At the DFT-PBEsol level, In₂PAs in Pmc2₁ shows a volume of 27 Å³/atom.

At the DFT-PBEsol level, Cd₂Mg₂SeS₃ in Imm2 shows a volume of 19 Å³/atom.

At the rVV10 level, GaIn₃Te₂Se₂ in R3m shows a volume of 32 Å³/atom.

According to DFT-r2SCAN, ZrYF₆ in Fm3̄m (under uniaxial strain of +1.5% in the [110] direction) has a volume of 20 Å³/atom.

According to PET-OMAD-S (machine-learned potential), Ca2SeTe in P-6m2 has a volume of 35 Å³/atom.

At the DFT-PBEsol level, GaB2N2P in I-4m2 (-1.2% biaxial strain in the (001) plane) shows a volume of 9 Å³/atom.

According to SevenNet-0 (machine-learned potential), Zn4HgO5 in I4/m has a volume of 11 Å³/atom.

At the DFT-r2SCAN level, PdNb₂Si₂ in Immm (under uniaxial strain of -0.75% in the [100] direction) shows a volume of 15 Å³/atom.

At the DFT-PBEsol level, Ta7Pt in I4/mmm (-1% uniaxial strain along [100]) shows a volume of 17 Å³/atom.

According to DFT-r2SCAN, BiBa₄TeSBr in I4̄m2 has a volume of 41 Å³/atom.

According to DFT (LDA), rhombohedral aluminium carbide in R3̄m has a volume of 11 Å³/atom. Experiment gives Al4C3 (R-3m) a volume of 11.42 Å³/atom (diffraction).

According to DFT-r2SCAN, rock-salt magnesium selenide (at 1.5 gigapascals) has a volume of 20 Å³/atom.